First-principles data

Formula	Space group	System	Method	Remark	Result	experiment
gamma''-NbNi3	#139	-	TM	doubtful: it includes the strain energy of another functional's geometry	ΔH_f -0.29 eV/atom	NbNi3 (Pmmn): formation enthalpy -0.33 eV per atom (give or take 0.049, by calorimetry)
MgAu2SnS4	#121	-	r²SCAN	-	average volume per atom 23.4 Å^3/atom	-
C12H16Cl4N2O6Pt	P-1	at 2 GPa	rVV10	-	electron effective mass m* 1.79 mₑ	-
Pb3MoO6	#12	(001) in-plane biaxial strain of -3%	MS2	-	E_onset (α = 10 μm⁻¹) 2.053 eV; reflectance R at λ = 589 nm 34.04 %; refractive index n (λ = 589 nm) 3.716; extinction coefficient κ (λ = 589 nm) 0.544; refractive index n (λ = 193 nm) 1.978; extinction coefficient κ (λ = 193 nm) 1.310	-
C9H11NO3	#1	-	rVV10	-	maximum first-shell bond length around nitrogen 1.029 Å	-
Fe3CoNi8	#65	(001) in-plane biaxial strain of +1%	PET-OMat-S (machine-learned potential)	-	average volume per atom 11.1 Å^3/atom	-
ZrSnSe4	#10	-	LDA	-	near-Fermi-level density of states (DOS, window half-width ≈ 0.2 eV) 0.287 states/eV per atom	-
LaIrCu	#74	-	GGA-PBEsol	-	softest optical mode frequency at q = 0 (negative if unstable) 80.89 1/cm	-